First-principles data

With DFT-r2SCAN, we obtain for an ultrathin sheet of ordered W0.5Mo0.5Se2 (strained +3% along both in-plane axes) an ionization energy of 5.49 eV. With DFT-r2SCAN, we obtain for Sr3V2O8 (strontium orthovanadate) (R-3m, rhombohedral) a lowest optical phonon at the zone centre (negative if imaginary) of -67.58 cm⁻¹, a mean electronic relative permittivity of 3.590, a long-wavelength refractive index (mean over directions) of 1.895 and a birefringence (extraordinary less ordinary index) of 0.012. With DFT (LDA), we obtain for PtCuAl2 (P2/m) (+3% biaxial strain in the (001) plane) a calculated band gap of 0.00 eV. With DFT (LDA), we obtain for LaBiAl2O6 (lanthanum bismuth aluminum oxide) (P4_2/mcm, tetragonal) a volume of 10.5 Å³/atom. Calculations on NiPt (P-6m2) with DFT-PBEsol (remark: doubtful) yield a mean Fermi velocity of 2.448 10⁵ m/s. Calculations on PtNi3Si4 (R3) (-3% biaxial strain in the (0001) plane) with DFT-PBE yield a density of states within about 0.2 eV of the Fermi level of 0.400 states/eV per atom, an energy relative to the unstrained cell of 13.66 meV/atom and a mean in-plane stress, positive in tension of -5.859 GPa. Calculations on Li2SnTeO6 (R3) with DFT-r2SCAN yield a hole mass (harmonic mean over directions) of 2.490 m_e. With DFT-PBE, we obtain for In3B3P5As (P3m1, trigonal) (uniaxial strain ∥ [0001]: +2%) a volume of 19.1 Å³/atom. With RPBE+SOC, we obtain for MoReS6 (molybdenum rhenium sulfide) (P4/m, tetragonal) a calculated band gap of 0.00 eV. Calculations on SnPb3Ge4 (Pmm2) with DFT (LDA) yield a density of states within about 0.2 eV of the Fermi level of 0.142 states/eV per atom. With PET-OMat-S (machine-learned potential), we obtain for CdMg3O4 (Cm) a lowest optical phonon at the zone centre (negative if imaginary) of 76.94 cm⁻¹. Calculations on intermetallic TbFe4Cd (P6_3/mmc, hexagonal) with DFT-PBE yield an energy of formation of 0.04 eV/atom. Calculations on LuH3O3 (P63) (+3% biaxial strain in the (11-20) plane) with DFT-PBE yield a mean electron mass of 0.45 m_e. Calculations on an ultrathin sheet of Bi3SbTe6 (strained +0.5% along both in-plane axes) with DFT-PBEsol yield an electron affinity of 4.49 eV. With DFT-PBE, we obtain for ordered Hg0.5Cd0.5 (R-3m, rhombohedral) a density of 10.50 g/cm³, a mean distance to the nearest neighbour of 3.058 Å, a lattice constant a of 3.547 Å, a lattice constant c of 13.62 Å and a mean distance from the Cd site to its 12 nearest neighbours of 3.303 Å. With PET-MAD-S 1.6+D3(BJ) (machine-learned potential), we obtain for β-copper tetraiodomercurate a volume of 32.0 Å³/atom. Experiment gives it a volume of 32.45 Å³/atom (diffraction). Calculations on Sn2GeSiO8 (Cmm2) with mBJ yield a calculated smallest direct gap of 2.882 eV. With DFT-r2SCAN, we obtain for AlPO4 (aluminium orthophosphate) (I-4, tetragonal) an elastic constant C33 of 66.56 GPa and an elastic constant C44 of 17.31 GPa. With DFT (LDA), we obtain for ordered Zr0.5Ti0.5N (P4/mmm, tetragonal) a density of states within about 0.2 eV of the Fermi level of 0.406 states/eV per atom and a mean Fermi velocity of 7.443 10⁵ m/s. Calculations on Mn2CoNiSb2 (manganese cobalt nickel antimonide) (R3m, rhombohedral) (+1.6% biaxial (11-20) strain at constant perpendicular cell length) with DFT-PBE yield a mean distance to the nearest neighbour of 2.549 Å, a shortest distance from Ni to its first shell of neighbours of 2.559 Å and a longest distance from Ni to its first shell of neighbours of 2.609 Å. Calculations on Zr3N2O3 (Cmcm, orthorhombic) (under an applied pressure of 6 GPa) with MACE-MPA-0 (machine-learned potential) yield a volume of 14.3 Å³/atom. Calculations on ordered Sn0.5Si0.5O2 (P2, monoclinic) (under an applied pressure of 1.5 GPa) with DFT-PBEsol yield a volume of 13.4 Å³/atom. Calculations on InGaNAs (P3m1, trigonal) with PET-OMAD-S+D3(BJ) (machine-learned potential) yield an elastic constant C44 of 23.75 GPa. Calculations on ordered Sn0.5Ge0.5Se2 (P-3m1, trigonal) (+2.4% [0001] uniaxial strain, lateral dimensions fixed) with r2SCAN+D3(BJ) yield a calculated band gap of 0.23 eV.